Calculations on tetragonal F4Xe [I4/m] (pressurized to 2 GPa) with rVV10 (remark: without LO-TO splitting) yield a top zone-centre optical mode of 494 cm^-1.
Measurements on unstrained Na2FeC5N6H4O3 (Pnnm) find an optical gap of 2.45 eV (single crystal, along a, 100 K, polarized absorption). With DSH, we obtain for orthorhombic Na2FeC5N6H4O3 [Pnnm] ((001) in-plane biaxial strain of -1%) a calculated direct gap Eg,dir of 6.100 eV.
With PBEsol, we obtain for rhombohedral HfLu2O6Sr [R-3] ((0001) in-plane biaxial strain of +2%) an E_strain of 10.59 meV/atom and an avg. in-plane stress (+ = tension) of 5.903 GPa.
Calculations on MnCuPt6 [I4/mmm] with PBEsol yield a density of electronic states g(E) within roughly 0.4 eV on either side of the Fermi level of 0.948 states/eV per atom and a largest single-site spin moment (m_max) of 3.683 Bohr magnetons.
Calculations on monoclinic Co2Ni3Pt2 [C2/m] (ε_[010] = +1.6%, uniaxial) with HSE03 yield a net magnetic moment μ of 1.12 μB per atom.
Calculations on tetragonal Al5IrPt4 [P4/mmm] with HSEsol yield an atomic volume of 13.9 Å³/atom.
Calculations on cubic MgOZn3 [Pm-3m] with r2SCAN+rVV10 yield an atomic volume of 15.1 Å³/atom.
Calculations on tetragonal Se2SnZn [I-42d] with PBE0 yield a calculated band gap of 1.64 eV.
With r2SCAN+D4, we obtain for monoclinic C12H12O4 [C2/m] (pressurized to 4.5 GPa) a calculated direct gap Eg,dir of 4.501 eV.
When CoAs2O6 (P-31m) is measured, a = 4.78, c = 4.5 Å (PbSb2O6 type). With r2SCAN, we obtain for CoAs2O6 [P-31m] a lattice parameter along the a axis of 4.791 angstrom, a c of 4.473 angstrom, a crystal density of 5.692 g/cc and an average nearest-neighbor distance of 1.867 angstrom.
Measurements on NiTi (P21/m) find a volume of 13.68 Å³/atom (diffraction). With TPSS, we obtain for B2 NiTi [Pm-3m] an atomic volume of 13.2 Å³/atom.
With PBE0, we obtain for Si2HCl5 [P21/c] (+3.6% uniaxial strain along [001], other dimensions held) a calculated direct gap Eg,dir of 6.951 eV.